Calculated properties

At the rev-vdW-DF2 level, W3MoS4Te4 (space group P3m1) (+2% biaxial strain in the (0001) plane) shows a volume per atom of 22 Å^3/atom.

At the SevenNet-l3i5+D3(BJ) (machine-learned potential) level, HfTi3O8 (space group Cm) (biaxial ε∥ = +2.4%, (010) plane) shows a strain energy Es of 13.11 meV/atom and an average in-plane normal stress (+ tensile, − compressive) of 6.580 GPa.

According to DFT-PBE, MnNbO4 (space group Cmmm) (remark: not the ground state) has a maximum site-projected spin moment of 3.950 Bohr magnetons.

At the DFT-PBEsol level, cubic SrF2 (space group Fm-3m) shows a calculated band-gap energy of 6.8 eV.

According to r2SCAN+rVV10, Ge2BiSbS5 (space group R3m) has a ΔEf of -0.3 eV atom⁻¹.

At the DFT-r2SCAN level, Ga2Al2SbPAs2 (space group Aem2) (biaxial ε∥ = -4.5%, (010) plane) shows a unit-cell parameter a of 7.756 Å, a unit cell dimension b of 8.375 Å, a unit-cell parameter c of 10.95 Å, a crystal density of 4.634 g cm⁻³, a mean nearest-neighbor separation of 2.384 Å and a shortest Ga–neighbor distance in the first coordination shell of 2.383 Å.

At the DFT-PBE level, L10 FePd (space group P4/mmm) (remark: without LO-TO splitting) shows an ω_max(Γ) of 215 1/cm.

At the HSE06@PBE level, Au2PbS3 (space group Cc) (+1% strain along [010], no Poisson relaxation) shows a calculated direct band gap of 0.805 eV.

At the DFT-PBE level, ZrHfSi2 (space group Pm) (lattice fixed to that of ZrTiSi2) shows a near-Fermi-level density of states (DOS, window half-width ≈ 0.4 eV) of 0.259 states/eV per atom.

According to PBEsol+D3, InTe (space group P63/mmc) has a calculated direct band gap of 0.328 eV. As measured, InTe (P63/mmc) has a band gap of 2.1 eV (film, 1 layer, scanning tunnelling spectroscopy).

According to DFT-PBEsol, HfSiC2 (space group P63mc) has a hole effective mass mh* harmonically averaged over directions of 0.379 mₑ.

At the DFT-PBE level, a free-standing 2D crystal of GeAs2STe3 (remark: doubtful) shows an electron affinity of 4.6 eV.

According to r2SCAN+rVV10, LaInN2 (space group P4/mmm) (external pressure of 6 GPa) has a volume per atom of 15 Å^3/atom.

According to DFT-r2SCAN, WReS4 (space group P-6m2) has a near-Fermi-level density of states (DOS, window half-width ≈ 0.2 eV) of 0.583 states/eV per atom.

According to rev-vdW-DF2, K (space group Im-3m) has a near-Fermi-level density of states (DOS, window half-width ≈ 0.2 eV) of 0.747 states/eV per atom, a ⟨vF⟩ of 8.330 10⁵ m/s, a GH of 1.14 GPa, a VRH Young's modulus of 3.15 GPa, an elastic stiffness coefficient c11 of 5.03 GPa and an elastic stiffness coefficient c12 of 4.50 GPa. As measured, it has a shear modulus of 1.3 GPa (bcc), a Young's modulus of 3.53 GPa (bcc, 90 K), a C11 of 3.7 GPa (cubic, single crystal, 295 K) and a C12 of 3.14 GPa (bcc, single crystal, 298 K).

At the PW91 level, CdZnS2 (space group P-3m1) shows a volume per atom of 19 Å^3/atom.

According to PBE+U, MgAgCoF6 (space group P-31c) has a unit-cell parameter a of 5.399 Å and a unit-cell parameter c of 8.973 Å.

At the DFT (LDA) level, VB (space group Fm-3m) (-0.75% uniaxial strain along [110]) shows a D(EF) of 0.263 states/eV per atom, a ⟨vF⟩ of 4.376 10⁵ m/s, a strain energy Es of 0.579 meV/atom and a uniaxial normal stress (compression negative) of -2.652 GPa.

At the rev-vdW-DF2 level, Pd2Ge (space group P63/mmc) shows a volume per atom of 15 Å^3/atom.

At the DFT (LDA) level, GeTa4C4Sn (space group P3m1) shows a near-Fermi-level density of states (DOS, window half-width ≈ 0.2 eV) of 0.294 states/eV per atom.

According to DFT-PBEsol, Al2CoCu (space group P4/mmm) (lattice fixed to that of Ti2CoCu) has a near-Fermi-level density of states (DOS, window half-width ≈ 0.2 eV) of 0.382 states/eV per atom, a ⟨vF⟩ of 5.600 10⁵ m/s, an electron spin polarization in an energy window around EF of 0.16 % and a maximum site-projected spin moment of 0.534 Bohr magnetons.

At the DFT-PBEsol level, SrLaGaO4 (space group I4mm) (-1% uniaxial strain parallel to [110]) shows a volume per atom of 13 Å^3/atom.

At the DFT (LDA) level, HfTaCN (space group P3m1) shows a near-Fermi-level density of states (DOS, window half-width ≈ 0.2 eV) of 0.201 states/eV per atom and a ⟨vF⟩ of 4.887 10⁵ m/s.

According to DFT-PBEsol, a free-standing 2D crystal of TaMoS4 (under an in-plane biaxial strain of +3%) has a mean nearest-neighbor separation of 2.434 Å, a thickness t measured between outermost atomic centres of 3.050 Å, a shortest S–neighbor distance in the first coordination shell of 2.429 Å and a longest S bond length in the first coordination shell of 2.474 Å.

At the PBE+D3(BJ) level, InSbSe3 (space group C2/m) shows a volume per atom of 26 Å^3/atom.

At the rSCAN level, SnPbGe2 (space group P-4m2) (remark: doubtful: it includes the strain energy of another functional's geometry) shows a ΔEf of 0.1 eV atom⁻¹.

At the DFT-PBE level, face-centered cubic Ni (-0.75% uniaxial strain parallel to [110]) shows a volume per atom of 11 Å^3/atom. Experiment gives unstrained Ni (Fm-3m) a volume of 10.94 Å³/atom (diffraction).

At the DFT-r2SCAN level, W2C (space group P-31m) (remark: doubtful: it includes the strain energy of another functional's geometry) shows a ΔEf of 0.0 eV atom⁻¹. Measurements on W2C (P-3m1) find a formation enthalpy of -26.4 kJ/mol, or -0.0912 eV/atom (298 K).

At the DFT-PBE level, theta-Al2O3 (space group C2/m) (biaxial ε∥ = +0.5%, (001) plane) shows a longest Al bond length in the first coordination shell of 2.027 Å and a lattice strain Δd/d0 of the (001) planes of -0.238 %.

According to DFT-PBEsol, a free-standing 2D crystal of CoBi2Te4 has a near-Fermi-level density of states (DOS, window half-width ≈ 0.2 eV) of 0.418 states/eV per atom, an electron spin polarization in an energy window around EF of 68.52 % and a maximum site-projected spin moment of 0.786 Bohr magnetons.

According to DFT-PBEsol, MgF2 (space group Pa-3) has a static εr of 10. When MgF2 (phase not stated) is measured, the static permittivity is 5.5 (radar frequency).

At the PBE+D3 level, Ag2Na2Cl3Br (space group Pmm2) shows a CBM effective mass of 0.34 mₑ.